DFT results

[rSCAN] F6NbZn (No. 149), at 5 GPa: calculated band gap = 0.00 eV
[rev-vdW-DF2] MoS2Te2Ti (No. 156), +4.5% shear strain between [11-20] and [0001]: density of states within about 0.2 eV of the Fermi level = 0.373 states/eV per atom
[DFT-HSE06] barium carbonate (No. 160), -1% biaxial strain in the (0001) plane: calculated smallest direct gap = 6.404 eV, energy relative to the unstrained cell = 1.118 meV/atom, mean in-plane stress, positive in tension = -1.065 GPa
[HISS] GaGeNi2 (No. 194): calculated band gap = 0.00 eV
[DFT-r2SCAN] antiperovskite Mn4N (Pm-3m), at 12 GPa: lattice constant a = 3.843 Å, density = 6.838 g/cm³, mean distance to the nearest neighbour = 2.081 Å, shortest distance from Mn to its first shell of neighbours = 1.922 Å, longest distance from Mn to its first shell of neighbours = 2.718 Å, change in volume = -10.22 % [experiment: Mn4N (Pm-3m) at ambient pressure: a = 3.872 Å (295 K), density = 6.789 g/cm³ (X-ray density)]
[BEEF-vdW] tetraarsenic triselenide (No. 166): formation energy = -0.05 eV/atom
[rev-vdW-DF2] CLiNiRh2 (No. 123): density of states within about 0.2 eV of the Fermi level = 0.848 states/eV per atom
[SCAN+rVV10] AgCuIn3La (No. 187) (remark: doubtful: it includes the strain energy of another functional's geometry): formation energy = -0.36 eV/atom
[MACE-MPA-0+D3(BJ) (machine-learned potential)] bismuth sulfobromide (No. 11), +0.8% biaxial strain in the (100) plane: energy relative to the unstrained cell = 0.572 meV/atom, mean in-plane stress, positive in tension = 0.372 GPa
[DFT-r2SCAN] rutile vanadium dioxide, -0.75% biaxial strain in the (110) plane: lattice constant a = 4.529 Å, lattice constant c = 2.809 Å, density = 4.780 g/cm³, mean distance to the nearest neighbour = 1.903 Å, shortest distance from O to its first shell of neighbours = 1.899 Å, longest distance from O to its first shell of neighbours = 1.929 Å [experiment: unstrained VO2 (VO2 (R), rutile, P42/mnm): a = 4.554, c = 2.85 Å; unstrained VO2 (tetragonal, P42/mnm): density = 4.65 g/cm³ (theoretical density)]
[vdW-DF-cx] HfN2Pt2Zr3 (No. 156): calculated band gap = 0.00 eV
[DFT-PBEsol] BaSrMgIn (F-43m): lowest optical phonon at the zone centre (negative if imaginary) = 71.78 cm⁻¹
[SevenNet-0+D3(BJ) (machine-learned potential)] AlInO6Sc2 (No. 14): shear modulus (Hill average) = 82.80 GPa, Young's modulus (Hill average) = 214.8 GPa, highest zone-centre vibration of the computed cell = 690.6 cm⁻¹, Poisson's ratio (Hill average) = 0.297, longitudinal speed of sound in a polycrystal = 7.495 km/s, transverse speed of sound in a polycrystal = 4.028 km/s
[evGW0@r2SCAN] K2Na2O4Si (No. 12): calculated smallest direct gap = 2.056 eV
[DFT-PBEsol] PtCo3Ge2 (P4mm): calculated band gap = 0.00 eV
[DFT-PBEsol] ScZr2N3 (P-3m1): bulk modulus = 249 GPa